DFT results

Q: What does HSE06 hybrid DFT give for rhombohedral La3Au3Sb2AsH3 (#146)?
A: The density is 9.132 g/cc, the mean nearest-neighbour distance is 2.203 Å, the a is 7.770 Å, the lattice constant c is 13.87 Å, the average nearest-neighbor distance around As (CN = 3) is 2.570 Å and the average nearest-neighbor distance around Sb (CN = 3) is 2.751 Å.

Q: What does r2SCAN meta-GGA give for SrZn2In (F-43m)?
A: The formation energy from the elements is -0.1 eV atom⁻¹.

When TaN (ε, hexagonal, P-62m) at ambient pressure is measured, the band gap is 0 eV (a metal, no gap).
Q: What does vdW-DF3-opt2 give for hexagonal TaN (#189) (at 6 GPa)?
A: The theoretical energy gap is 0.0 eV.

Experimentally, Na3AlP2 (Ibam) has a volume of 22.63 Å³/atom (diffraction).
Q: What does GGA-PBEsol give for orthorhombic Na3AlP2 (#72)?
A: The average volume per atom is 22 Å3/atom.